First-principles data

CrSnO4 [Cmmm, #65] by PBEsol => net magnetic moment μ 0.33 μB/atom
Fe2PtPd2Ni3 [Pmm2, #25] by r2SCAN => net magnetic moment μ 1.26 μB/atom
fct iron platinum, at 20 GPa by r2SCAN => net magnetic moment μ 1.71 μB/atom; vs experiment: FePt (P4/mmm) at ambient pressure: net moment = 1.7 μB/atom
C15 ZrFe2 by PBE => net magnetic moment μ 1.02 μB/atom; vs experiment: saturation moment per atom = 1.04 μB (cubic Laves, polycrystal, 4.2 K, saturation magnetization)
PrAu2Al2 [P4/nmm, #129], +1.5% biaxial strain in the (110) plane, other dimensions held by PBEsol (remark: doubtful: the run may have ended in a false, metastable or unconverged electronic or spin state) => net magnetic moment μ 0.48 μB/atom
V2Mn2O3F9 [P1] by r2SCAN => net magnetic moment μ 0.56 μB/atom
NiCu [Pmmn] by RPBE => net magnetic moment μ 0.19 μB/atom
tetrataenite (NiFe) by revPBE => net magnetic moment μ 1.58 μB/atom; vs experiment: NiFe (alloy, Fm-3m): saturation moment per atom = 1.64 μB (magnetic induction)